DFT results

| Crystal | Space group | Case | Theory | Remark | Result | expt. |
|---|---|---|---|---|---|---|
| IrSrO₃ | Cmcm | - | GGA-PBE | - | calculated density 8.639 g/cm^3; average distance from each atom to its closest neighbor 2.129 angstrom; lattice parameter a 3.271 angstrom; unit-cell parameter b 10.25 angstrom; unit-cell edge length c 7.515 angstrom; Sr–neighbour distance averaged over the 8 closest atoms 2.579 angstrom | - |
| Cu2GeSe3 | Cc | neutral Cu-on-Ge antisite, 36-atom cell, from the pure elements | r2SCAN+D3(BJ) | doubtful: it includes the strain energy of another functional's geometry | formation enthalpy 0.3 eV | - |
| K2Be2AsP | P-6m2 | - | HSE | - | theoretical widest band gap in the vicinity of the Fermi level 1.592 eV; theoretical energy gap between occupied and unoccupied states 1.592 eV | - |
| 1T-PdSe₂ | P3̄m1 | - | GGA-PBEsol | - | average volume per atom 19 A^3/atom | PdSe2 (Pbca): volume = 21.20 Å³/atom (diffraction) |
| Ga₂CS | R3m | - | GLLB-SC | - | hole effective mass (harmonic mean over directions) 0.287 m_0 | - |
| SnPbSe₂ | P4/nmm | (100) face, 8.7 Å thick layer | SevenNet-0 (machine-learned potential) | - | E_surf 0.2 J m-2 | - |
| NiCo₃Si₈ | Cmmm | neutral v_{Si} (next to 2 Co and 2 Ni), 24-atom host supercell, chemical potentials taken from the elemental phases | r²SCAN | - | formation enthalpy 2.5 eV | - |
| SnCdO₃ | Pnma | (001) face, 8.3 Å thick layer | GGA-PBE | - | electron affinity 5.9 eV | - |
| GaInSeTe | P3m1 | - | HSE06@PBE | - | theoretical band gap 0.9 eV | - |
| InSc₂N₃ | P3̄m1 | (101̄0) face, 5.6 Å thick layer | r²SCAN | - | E_surf 3.0 J m-2 | - |
| VTaN₂ | Imm2 | - | LDA | doubtful | electronic density of states near the Fermi level (within about 0.2 eV) 0.104 states/eV per atom | - |
| TiSTe | P3m1 | - | LDA | doubtful | electronic density of states near the Fermi level (within about 0.2 eV) 0.400 states/eV per atom | - |
| Ti2GaAl | Pmmm | (110) surface, 6.9 Å film | GGA-PBE | - | E_surf 1.6 J m-2 | - |
| Ta2NbGe4Si2 | - | (001) film, about 13 Å thick (on the ordered crystal's own axes), with V for the outermost Ge | LDA | - | magnetic moment 0.1 μB per atom | - |
| kyanite (Al2SiO5) | P-1 | neutral O vacancy (site 3 of 10), 32-atom cell, from the pure elements | r2SCAN+rVV10 | doubtful: it includes the strain energy of another functional's geometry | formation enthalpy 6.6 eV | - |
| β-Ge₃N₄ | P6₃/m | (0001) face, 4.6 Å thick layer | GGA-PBE | - | theoretical lowest direct band-gap energy E_dir 0.431 eV | - |